Simulation summary

compound  space group  system  measured  functional  remark  result
ScFeCl6  -  sheet, +2% biaxial strain in its plane  -  PBEsol  -  largest local magnetic moment (spin contribution) 3.848 μB; energy difference ΔE with respect to the unstrained lattice 2.252 meV/atom; mean normal membrane stress (tension positive) 0.560 N/m
indium aluminum gallium nitride In3AlGa2N6  P31m, trigonal  -  -  PBE  -  E_form -0.3 eV atom⁻¹
ordered Cd0.5Zn0.5SnO3  R3, rhombohedral  R3 order with 23% unlike pairs  -  PBE  -  E_form -1.4 eV atom⁻¹
ordered Hg0.5Zn0.5Br2  -  two-dimensional (2D) nanosheet  -  PET-MAD-S 1.6 (machine-learned potential)  -  mean in-plane stiffness (2D Young's modulus) 10.97 N/m
In2AlAsSb2  P3m1, trigonal  at 6 GPa  -  PBE0  -  theoretical E_gap 1.0 eV
B3PAsSb  P3m1, trigonal  -  -  PET-OMat-S (machine-learned potential)  -  bulk modulus B_0 122 GPa
ordered In0.75Al0.25P0.75As0.25  P3m1, trigonal  +1.5% uniaxial strain along [0001]  -  r²SCAN  -  mean transverse normal strain -0.312 %
KAgO  F-43m  -  -  MACE-MPA-0 (machine-learned potential)  without LO-TO splitting  maximum zone-center phonon frequency (no LO-TO splitting) 221 cm-1
copper aluminum oxide CuAlO2  R3m, rhombohedral  -  CuAlO2 (delafossite, R-3m): highest zone-centre phonon 767 cm⁻¹ (powder, Raman spectroscopy)  PBEsol  without LO-TO splitting  maximum zone-center phonon frequency (no LO-TO splitting) 754 cm-1
naquite (FeSi)  -  +2% biaxial strain in the (111) plane  -  TPSS  -  volume per atom 11 Å³ per atom
niobium vanadium carbide NbVC  P3m1, trigonal  +3% biaxial strain in the (11-20) plane  -  PBEsol  -  theoretical E_gap 0.0 eV
ordered NbReSe3.5Te0.5  Pm, monoclinic  -  -  PBE+D3(BJ)  -  a-axis lattice constant 5.979 angstrom; length of lattice vector b 3.293 angstrom; length of lattice vector c 12.61 angstrom; mass density 8.287 g/cc; mean nearest-neighbour distance 2.560 angstrom; conventional unit cell angle β 90.03 deg